First-principles data

Crystal & Space group & System & observed & Method & Result \\
\hline
GeTiO$_3$ & Amm2, No. 38 & pressurized to 8 GPa & - & PBEsol+U & theoretical smallest direct gap 2.709 eV \\
Co2Ni5 & Immm & +2% uniaxial strain along [100] & - & LDA (VWN) & net moment 0.89 μB/atom \\
15R-carborundum & - & (0001) biaxial strain, ε = -1% & - & r2SCAN & strain normal to the (0001) plane 0.183 % \\
Y$_2$Ba$_3$O$_5$F$_2$ & I4/mmm, No. 139 & - & - & LDA & volume 17.3 Å³/atom \\
tungsten vanadium sulfide W$_3$VS$_8$ & Imm2, No. 44 & - & - & GFN1-xTB (tight binding) & volume 16.5 Å³/atom \\
ZrTi4N5 & Immm & at 3 GPa & - & GFN1-xTB (tight binding) & volume 9.2 Å³/atom \\
Zn$_3$CdS$_2$Se$_2$ & P3m1, No. 156 & (0001) biaxial strain, ε = -2.4% & - & WC & mean electron mass 0.11 m_e \\
octalithium plumbate & R$\bar{3}$, No. 148 & - & volume 9.24 Å³/atom (diffraction) & SevenNet-0 (machine-learned potential) & volume 9.6 Å³/atom \\
InScO$_2$Se & P2/m, No. 10 & pressurized to 5 GPa & - & PBEsol & volume 15.8 Å³/atom \\
aluminum indium gallium nitride AlIn$_2$Ga$_3$N$_6$ & Cm, No. 8 & +1.5% [100] uniaxial strain, lateral dimensions fixed & - & LDA & theoretical smallest direct gap 1.115 eV \\
NaInTe2 & I4/mcm & - & volume 31.53 Å³/atom (diffraction) & PBEsol & volume 30.1 Å³/atom \\
NaPdNi2Sb2 & Cmmm & - & - & PBE & lattice constant a 5.508 Å; lattice constant b 10.30 Å; lattice constant c 4.053 Å \\